formula	space group	system	method	remark	result	experiment
titanium nickel carbide (Ti4NiC2)	Cmcm	-	r2SCAN	-	elastic shear modulus 116 GPa; elastic modulus 290 GPa	-
CuGa3As2Te2(114) surface	P-4m2	against: water	r²SCAN+rVV10	-	semilocal IP 4.66 eV; semilocal EA 4.11 eV	-
intermetallic RuRh2	Amm2	-	r2SCAN	-	ρ 12.45 g cm⁻³; energy relative to the most stable decomposition products 22 meV/atom; energy of cohesion 5.71 eV atom⁻¹; total density of states (TDOS) at EF 0.92 per eV per atom	-
GaAl3Sb4	I-42m	-	r²SCAN+rVV10	-	bulk modulus K 57 GPa	-
lithium rhenium nitride (Li5ReN4)	Pmmn	(110) slab	r2SCAN	-	surface energy per unit area 0.98 J/m^2	-
intermetallic CaMg4Sn2	P42/mnm	-	r2SCAN	-	magnetization M 0.00 μB per atom	-
LiNi4Cu7	P-1	-	r2SCAN	-	elastic shear modulus 66 GPa; elastic modulus 174 GPa	-
ordered CdTe0.25S0.75	R3m	-	r²SCAN+rVV10	-	ΔHf -0.68 eV atom⁻¹	-
Y3ZrO6	R-3	(21-34) surface	r²SCAN+rVV10	-	surface energy per unit area 1.26 J/m^2	-
intermetallic GdMg2Rh(130) surface	Cmcm	-	r2SCAN	-	surface energy per unit area 0.99 J/m^2	-
holmium telluride (Ho3Te2)	Pnma	(001) slab	r2SCAN	-	WF 3.15 eV	-
intermetallic CsTl4Bi2(100) surface	P42/mnm	-	RPBE	relaxed again to an a axis 6% longer than its try's	RPBE-calculated hydrogen adsorption energy ΔE_H* 0.25 eV	-
intermetallic Hf2Mn3Ir(10-14) surface	R-3m	-	r2SCAN	-	surface energy per unit area 2.30 J/m^2	-
cesium terbium sulfide (CsTbS2)	P63/mmc	-	HISS	4f levels left out	computed bandgap energy Eg from HISS 3.51 eV; computed HISS minimum direct gap minus fundamental gap 0.65 eV	-
NbWSeS3	Pm	-	r²SCAN+rVV10	-	V/N 19.4 A^3/atom	-
Zn2Si2As3P	C2	-	HSE06+D3	-	ΔHf -0.27 eV atom⁻¹	-
potassium nickel arsenide (K2Ni12As7)	P-6	-	r2SCAN	-	computed energy gap 0.00 eV	-
strontium palladium niobium oxide (Sr8Pd23NbO32)	Imm2	(100) slab	r2SCAN	-	WF 3.44 eV	-
MnP-type PdGe	Pnma	-	r2SCAN	-	V/N 16.1 A^3/atom	volume 15.75 Å³/atom (diffraction)
thulium sulfide (Tm2S3)	P21/m	phosphorus atom occupying a sulfur lattice site (P_S)	the study of a defect (r²SCAN, against HSE06's band edges, with one trapped carrier's self-interaction removed)	-	defect formation energy (DFE) with EF at the center of the band gap, under defect-favoring growth conditions 1.11 eV	-
Be2SnSiAs4	I-4	lead atom occupying a beryllium lattice site (Pb_Be)	the study of a defect (r²SCAN, against HSE06's band edges)	-	defect formation energy (DFE) with EF at the center of the band gap, under defect-favoring growth conditions 1.84 eV; mid-gap defect formation energy minimised over sites and allowed chemical potentials 1.84 eV	-
Li4Ti3Nb2V3O16	Cm	-	r2SCAN	-	ΔHf -2.83 eV atom⁻¹	-
L-Mg2NF	-	-	G0W0 from r²SCAN, before the exciton	-	computed Eg (G0W0, no excitonic correction) 4.69 eV	-
lead selenide (PbSe)	Cmcm	-	a fit to the RPA's screening (on r²SCAN's bands)	-	screening parameter 1.19 Å⁻¹	-
Lu5Pd4Si6	C2/m	-	r2SCAN	-	ΔHf -0.93 eV atom⁻¹	-
titanium aluminum carbide (TiAl8C7)	R-3m	-	HSE06	-	magnetization M 0.00 μB per atom	-
copper boride (Cu64B)	Fm-3m	non-spin-polarized	r2SCAN	-	ρ 9.12 g cm⁻³; energy of cohesion 3.90 eV atom⁻¹; total density of states (TDOS) at EF 0.277 per eV per atom	-
nickel tantalum oxide (NiTaO4)	I41md	-	r2SCAN	-	ΔHf -2.19 eV atom⁻¹	-
MnCoAl2	P4/mmm	(102) surface	r2SCAN	-	non-dissociative N2 adsorption energy with the r2SCAN functional -0.29 eV	-
intermetallic La3Mg2(110) surface	I4/mmm	-	r²SCAN+rVV10	-	WF 3.30 eV	-
YCuGe	P63/mmc	(10-12) surface	r2SCAN	-	WF 3.36 eV	-
La4FeSi5O18	Pm	-	HSE06	-	computed Eg (direct) 2.24 eV	-